Formula  Symmetry  System  Theory  Result  expt.
tetragonal InCuSi₂P₄(102) surface  I4̄  -  r2SCAN meta-GGA  γ_surf 0.97 J/m^2  -
trigonal ScHgIO₆  P3̄1c  -  r²SCAN+rVV10  G 26 GPa; elastic modulus 73 GPa  -
monoclinic ordered Ga₁.₅Al₀.₅O₃  P2₁/m  carriers: electrons  HSE06 with spin-orbit coupling where it matters  me* 0.32 mₑ  -
hexagonal TaTi₂AlN₄(101̄0) surface  P6₃/mmc  -  DFT (PBEsol)  vacuum work function 3.39 eV  -
Na3Sc7Zr3S15  Cm  (001) surface  r2SCAN meta-GGA  γ_surf 0.34 J/m^2  -
orthorhombic Sc₂SiSe  Cmcm  -  r2SCAN meta-GGA  net magnetization 0.00 Bohr magnetons per atom  -
Ba2Ge2C3  C2/m  -  DFT (PBEsol)  G 41 GPa; elastic modulus 101 GPa  -
rhombohedral Cd₂YKS₄  R3m  P substituting for S  r²SCAN+rVV10, against HSE06's band edges  dopant acceptor ionization energy EA − EV 1.12 eV; energy separation between the deepest defect level and the nearest band edge 1.12 eV  -
hexagonal Os₃Ti₂Si  P6₃/mmc  -  r2SCAN meta-GGA  bulk elastic modulus 259 GPa  -
tetragonal AlVFe₂  I4/mmm  -  r2SCAN meta-GGA  bulk elastic modulus 238 GPa  -
chalcopyrite Ga₀.₅Al₀.₅P  -  -  r²SCAN+rVV10  density 3.25 g/cm^3; E_compound − E_competing phases 4 meV/atom; E_coh per atom 4.09 eV/atom  -
tetragonal Nb₂K₃O₆F  I4/mmm  -  r2SCAN meta-GGA  E_compound − E_competing phases 8 meV/atom  -
trigonal BiSr₂BaI₃  P3₁21  -  an optimally tuned hybrid with spin-orbit coupling  calculated band-gap energy 1.77 eV  -
rhombohedral IrO₂H  R3̄m  -  HSE06 hybrid DFT  calculated band-gap energy 3.22 eV  -
monoclinic Al₃Zn₂Cd₂Cu₃Te₈Se₂  C2  interstitial H  r²SCAN, against HSE06's band edges  donor depth below Ec 0.95 eV; acceptor energy level EA measured from the top of the valence band 0.66 eV; energy separation between the deepest defect level and the nearest band edge 0.66 eV; defect formation energy of interstitial hydrogen in the +1 charge state for EF at the top of the valence band 1.19 eV  -
orthorhombic tungsten sulfide selenide  Pnma  -  HSE06 hybrid DFT  calculated Eg (direct) 2.05 eV; calculated band gap including spin-orbit coupling 1.68 eV  WSeS (P3m1): optical gap 1.89 eV (film, 1 layer, 4 K, reflectance contrast and photoluminescence); WSeS (alloy, P63/mmc): optical gap 1.77 eV (1 layer, micro-photoluminescence peak)
trigonal thallium pyrovanadate  P3̄m1  neutral vanadium vacancy, under vanadium-rich conditions  r2SCAN meta-GGA  formation energy E_f 11.13 eV  -
U2Ti  P6/mmm  -  r2SCAN meta-GGA  net magnetization 0.00 Bohr magnetons per atom  -
orthorhombic ordered HgSe₀.₂₅S₀.₇₅  Pmn2₁  -  r²SCAN+rVV10  mean atomic volume 26.4 Å3/atom  -
trigonal Ga₂GeSe₄(0001) surface  P3̄m1  -  r²SCAN+D4  γ_surf 0.12 J/m^2  -
orthorhombic tricobalt boride  Pnma  -  r2SCAN meta-GGA  mean atomic volume 9.2 Å3/atom  volume 9.54 Å³/atom (diffraction)
ThTe2  Pnma  -  r2SCAN meta-GGA  ΔHf -1.42 eV/atom  -
rhombohedral GaBeAsTe  R3m  -  HSE06 hybrid DFT  calculated band-gap energy 1.73 eV  -
monoclinic Al₄BeB₂O₁₀  P2₁/c  interstitial H  r2SCAN meta-GGA  Eb of one added H atom -3.88 eV; ΔV_rel(H_i) 4.3 Å3; change in total magnetic moment of the cell on adding one H atom 1 Bohr magnetons  -